DFT results

B2 PdCu (space group Pm-3m, no. 221), Pt at the Pd position (PtPd), 1 in 16; vdW-DF3-opt2; DOS within ~0.4 eV of E$_F$: 1.093 states/eV per atom
rutile GeO2 (space group P42/mnm), Au substituting for Ge, 1 in 8; HSE06 hybrid DFT (remark: doubtful); theoretical largest spacing between adjacent energy levels near the Fermi level: 1.449 eV; total magnetization of the cell: 0.000 Bohr magnetons; largest local magnetic moment (spin contribution): 0.000 Bohr magnetons; vs experiment: undoped GeO2 (rutile, P42/mnm): band gap 4.6 eV (single crystal, spectroscopic ellipsometry)